DFT results

1. fluorite-type MgF2 (space group Fm-3m): PBEsol lowest zone-center optical phonon frequency (negative if imaginary) 257.2 cm⁻¹, orientationally averaged electronic relative permittivity εr,∞ 2.167, polarization-averaged long-wavelength refractive index 1.472, birefringence n∥ − n⊥ relative to the optic axis 0.000 [measured: MgF2 (P42/mnm): refractive index 1.39 (at 500 nm, wavelength approximate), size of the birefringence 0.012 (single crystal, at 589.3 nm); MgF2 (rutile, P42/mnm): electronic permittivity 1.9]
2. ZrTi3O8 (space group P2/m), -2% biaxial strain in the (010) plane: r2SCAN lowest zone-center optical phonon frequency (negative if imaginary) -107.9 cm⁻¹, orientationally averaged electronic relative permittivity εr,∞ 6.425, polarization-averaged long-wavelength refractive index 2.535
3. trigonal PbCdS2 (space group P3m1), in the CdHgS2 lattice: PBE+D3(BJ) lowest zone-center optical phonon frequency (negative if imaginary) -38.45 cm⁻¹
4. rhombohedral indium monoselenide (space group R3m): PBE+D3(BJ) lowest zone-center optical phonon frequency (negative if imaginary) 38.82 cm⁻¹
5. NiAs2 (space group Fm-3m), +1.5% uniaxial strain along [110]: PBEsol lowest zone-center optical phonon frequency (negative if imaginary) 165.0 cm⁻¹
6. ZnTe (space group P6422), +2.25% biaxial strain in the (0001) plane, other dimensions held: bond-order (force field) (remark: doubtful: it relaxed to a cell whose proportions differ from the given one's by over 8%) lowest zone-center optical phonon frequency (negative if imaginary) 47.01 cm⁻¹
7. orthorhombic ordered AlP0.25As0.5Sb0.25 (space group Amm2): PET-OMat-S (machine-learned potential) lowest zone-center optical phonon frequency (negative if imaginary) 49.05 cm⁻¹
8. ordered AlSe0.5S0.5, 2D sheet: PBE lowest zone-center optical phonon frequency (negative if imaginary) 71.81 cm⁻¹
9. monoclinic GeAs2S2Te2 (space group Cm): MACE-MPA-0 (machine-learned potential) lowest zone-center optical phonon frequency (negative if imaginary) -177.9 cm⁻¹
10. rhombohedral VRuO3 (space group R3c): SevenNet-0 (machine-learned potential) (remark: not the ground state; doubtful: it relaxed to a cell whose proportions differ from the given one's by over 8%) lowest zone-center optical phonon frequency (negative if imaginary) 119.3 cm⁻¹
11. rhombohedral MoSTe (space group R3m): PBE+D3(BJ) lowest zone-center optical phonon frequency (negative if imaginary) 161.2 cm⁻¹
12. Mo3TaS8 (space group P-6m2): GFN1-xTB (tight binding) (remark: doubtful: it relaxed to a cell whose proportions differ from the given one's by over 8%) lowest zone-center optical phonon frequency (negative if imaginary) 12.97 cm⁻¹
13. Ca6BiSiN2 (space group Fm-3m): LDA lowest zone-center optical phonon frequency (negative if imaginary) 57.63 cm⁻¹
14. orthorhombic ordered Sn0.5Si0.5O2 (space group Cmmm), external pressure of 8 GPa: r²SCAN+rVV10 lowest zone-center optical phonon frequency (negative if imaginary) 122.0 cm⁻¹
15. rhombohedral Al4Mg (space group R-3m): PET-OMat-S (machine-learned potential) lowest zone-center optical phonon frequency (negative if imaginary) 92.81 cm⁻¹
16. Sr3TiMoO7 (space group I4mm): PET-OMat-S (machine-learned potential) lowest zone-center optical phonon frequency (negative if imaginary) -48.85 cm⁻¹
17. trigonal InBNSb (space group P3m1), (0001)-plane biaxial strain: +1.2%: PBEsol lowest zone-center optical phonon frequency (negative if imaginary) 61.23 cm⁻¹
18. trigonal ordered In0.75Ga0.25Se0.75S0.25 (space group P3m1): rVV10 lowest zone-center optical phonon frequency (negative if imaginary) 15.94 cm⁻¹
19. Y3GeN3O2 (space group Fmm2): MACE-MPA-0 (machine-learned potential) lowest zone-center optical phonon frequency (negative if imaginary) -67.65 cm⁻¹
20. 3R-copper aluminum oxide, (0001) plane strained biaxially by +1.6%, remaining dimensions unchanged: PBEsol lowest zone-center optical phonon frequency (negative if imaginary) 154.0 cm⁻¹, orientationally averaged electronic relative permittivity εr,∞ 5.555, polarization-averaged long-wavelength refractive index 2.357, birefringence n∥ − n⊥ relative to the optic axis -0.325 [measured: unstrained CuAlO2 (R-3m): electronic permittivity 5.1 (single crystal, in the basal plane, fit to refractive-index dispersion from interference fringes)]
21. scacchite (manganese(II) chloride) (space group R-3m): LDA (remark: not the ground state) lowest zone-center optical phonon frequency (negative if imaginary) 150.3 cm⁻¹
22. rhombohedral ordered Mg0.5Hg0.5S (space group R3m), -0.8% axial strain in the [11-20] direction: PBE+D3 lowest zone-center optical phonon frequency (negative if imaginary) 47.29 cm⁻¹
23. B3P2As (space group Cmc21): PBEsol lowest zone-center optical phonon frequency (negative if imaginary) 134.3 cm⁻¹
24. orthorhombic In3PAs2 (space group Cmc21): PBEsol lowest zone-center optical phonon frequency (negative if imaginary) 41.46 cm⁻¹
25. tetragonal ordered HgS0.5Se0.5 (space group P4/mmm): rVV10 lowest zone-center optical phonon frequency (negative if imaginary) 35.11 cm⁻¹
26. rock-salt PbTe (space group Fm-3m), -1.5% uniaxial strain along [111]: PBE lowest zone-center optical phonon frequency (negative if imaginary) 23.91 cm⁻¹
27. rhombohedral bismuth telluride (space group R-3m): GFN1-xTB (tight binding) lowest zone-center optical phonon frequency (negative if imaginary) 46.07 cm⁻¹
28. cubic GaLi3 (space group Fm-3m), in the Li3Ag lattice: PBE lowest zone-center optical phonon frequency (negative if imaginary) 186.1 cm⁻¹
29. hexagonal SnZnNa (space group P63/mmc): SevenNet-0 (machine-learned potential) (remark: doubtful: it relaxed to a cell whose proportions differ from the given one's by over 8%) lowest zone-center optical phonon frequency (negative if imaginary) -58.48 cm⁻¹
30. alpha-tin monoxide, (001) plane strained biaxially by +1.5%, remaining dimensions unchanged: PBE+D3(BJ) lowest zone-center optical phonon frequency (negative if imaginary) 107.3 cm⁻¹
31. ScAlN2 (space group P4/mmm): SevenNet-0 (machine-learned potential) lowest zone-center optical phonon frequency (negative if imaginary) -172.6 cm⁻¹
32. Cu3AsSe2S2 (space group Cmm2): PET-MAD-S 1.6 (machine-learned potential) lowest zone-center optical phonon frequency (negative if imaginary) -51.47 cm⁻¹